First-principles data

According to DFT (LDA), ordered Mg0.2Zn0.8S in R3m has an elastic constant C13 of 50.01 GPa, an elastic constant C33 of 142.8 GPa and an elastic constant C44 of 24.88 GPa.

At the HSE06@PBE level, a 2D sheet of ordered In0.5Ga0.5S shows an electron affinity of 3.92 eV.

At the DFT-HSE06 level, the (001) surface of rock-salt aluminium nitride (8.1 Å film) shows an electron affinity of 1.30 eV. When AlN (P63mc) is measured, the electron affinity is 1.9 eV.

At the DFT-PBEsol level, a neutral tin vacancy (next to 4 Al, 1 Ga and 4 Mn) in ordered MnGa0.5Al0.5Sn in P4mm (24-atom cell) shows a density of states within about 0.4 eV of the Fermi level of 0.585 states/eV per atom, a spin polarisation near the Fermi level of -22.93 %, a net spin moment of the cell of 16.19 μB and a largest spin moment on one atom of 2.169 μB.

According to PET-OMat-S (machine-learned potential), ordered Sc0.5In0.5N in P2/m has a shear modulus (Hill average) of 104.5 GPa, a Young's modulus (Hill average) of 262.2 GPa and a Poisson's ratio (Hill average) of 0.254.

According to SevenNet-0+D3(BJ) (machine-learned potential), GaAlO3 in Cm has a volume of 10.1 Å³/atom.

At the DFT-r2SCAN level, the (100) surface of t-zirconium oxide (10.8 Å film) shows an ionization energy of 6.02 eV.

According to PBE+rVV10L, MoCrAl in I4mm (remark: doubtful: it includes the strain energy of another functional's geometry) has a formation energy of -0.09 eV/atom.

According to DFT-r2SCAN, TaNbW2S2O6 in Cm has a density of 8.422 g/cm³, a mean distance to the nearest neighbour of 2.054 Å, a lattice constant a of 7.788 Å, a lattice constant b of 6.653 Å, a lattice constant c of 6.102 Å and a β of the conventional cell of 90.33 °.

According to RPBE, Mg2CdZn3O6 in R3 (remark: doubtful) has a hole mass (harmonic mean over directions) of 0.689 m_e.

At the MACE-MPA-0 (machine-learned potential) level, Br substituting for O (site 1 of 4) in Lu2TaNbO8 in P2 (1 in 16) shows a substitution energy of 4.68 eV.

At the DFT-r2SCAN level, a 2D sheet of H4MgMnO4 (remark: not the ground state) shows a mean in-plane Young's modulus of the sheet of 57.38 N/m and a largest spin moment on one atom of 4.555 μB.

According to DFT-PBE, a boron dopant on a carbon site in Mo3CP2 in R32 (1 in 4) has a density of states within about 0.4 eV of the Fermi level of 0.415 states/eV per atom.

According to LAK, InGaN2 in P3m1 has a computed band gap of 1.15 eV. Experiment gives In0.5Ga0.5N (alloy, wurtzite, P63mc) a band gap of 1.75 eV (film, 295 K, optical absorption).

At the DFT (LDA) level, the (010) surface of C54 titanium disilicide in Fddd (8.2 Å film) shows a computed band gap of 0.00 eV. Experimentally, bulk TiSi2 (Fddd) has a band gap of 0 eV (a metal, no gap).

According to PET-OMAD-S+D3(BJ) (machine-learned potential), a phosphorus dopant on an arsenic site in chalcopyrite magnesium silicon arsenide (1 in 16) has a substitution energy of -0.29 eV.

According to PET-OMat-S (machine-learned potential), the (010) surface of PtNi2Al3 in Cmmm (6.2 Å film) has a surface energy of 1.53 J/m2.

At the rev-vdW-DF2 level, the (010) surface of CoNiGe2 in Pmc21 (11.9 Å film) (remark: doubtful: it includes the strain energy of another functional's geometry) shows a surface energy of 2.02 J/m2.

According to PET-OMAD-S (machine-learned potential), a neutral strontium vacancy in SrCuP in P63/mmc (24-atom cell, from the pure elements) has a formation energy of 3.68 eV.

According to DFT-r2SCAN, L12 NiPd3 (remark: doubtful) has a volume of 14.0 Å³/atom.

At the PBE0@PBE level, ordered Sn0.5Ge0.5SSe in Pm shows a computed smallest direct gap of 1.650 eV.

According to DFT-PBE, the (010) surface of ordered BiSbSe1.5Te1.5 in Cm (4.2 Å film) has a mean distance to the nearest neighbour of 2.697 Å, a distance between the film's outermost nuclei of 5.264 Å and a shortest distance between two atoms of 2.562 Å.

At the PBE+D3(BJ) level, a 2D sheet of epsilon-gallium monoselenide (4 layers) shows an ionization energy of 5.19 eV. Measurements on GaSe (P-6m2) find an ionisation energy of 5.4 eV (ultraviolet photoemission in ultrahigh vacuum).

According to HSE06+D3(BJ), the (101) surface of bismuth oxyselenide (Bi2O2Se) in I4/mmm (7.4 Å film) has an electron affinity of 2.72 eV.

At the r2SCAN0 level, K2MgNiF6 in P4/mmm shows a largest spin moment on one atom of 1.833 μB.

At the DFT (LDA) level, the (101) surface of C16 Al2Cu (11.3 Å film) shows a density of states within about 0.2 eV of the Fermi level of 0.380 states/eV per atom.

At the DFT-PBE level, the (100) surface of CoNiSi2 in Pmn21 (4.7 Å film) shows a mean distance to the nearest neighbour of 2.244 Å, a distance between the film's outermost nuclei of 3.059 Å and a shortest distance between two atoms of 2.226 Å.

According to r2SCAN+rVV10, BiSbTe3 in C2/m has a computed band gap of 0.17 eV.

According to PET-OMAD-S+D3(BJ) (machine-learned potential), the (111) surface of vacancy-ordered double perovskite cesium hexachlorostannate(IV) (18.6 Å film) has a surface energy of 0.20 J/m2.

At the DFT-HSE06 level, an aluminum dopant on a tin site (site 1 of 2) in SnGeSiN4 in Pm (1 in 4) (remark: doubtful: the k-mesh, or the interpolation on it, may be too coarse) shows a net spin moment of the cell of 0.000 μB and a largest spin moment on one atom of 0.208 μB.

According to PET-OMat-S (machine-learned potential), CoAl2 in I4/mmm has a formation energy of -0.41 eV/atom.

According to r2SCAN+D3(BJ), a chlorine dopant on a sulfur site (next to 3 Mo) in TiMoS4 in P-6m2 (1 in 16) has a substitution energy of 0.64 eV.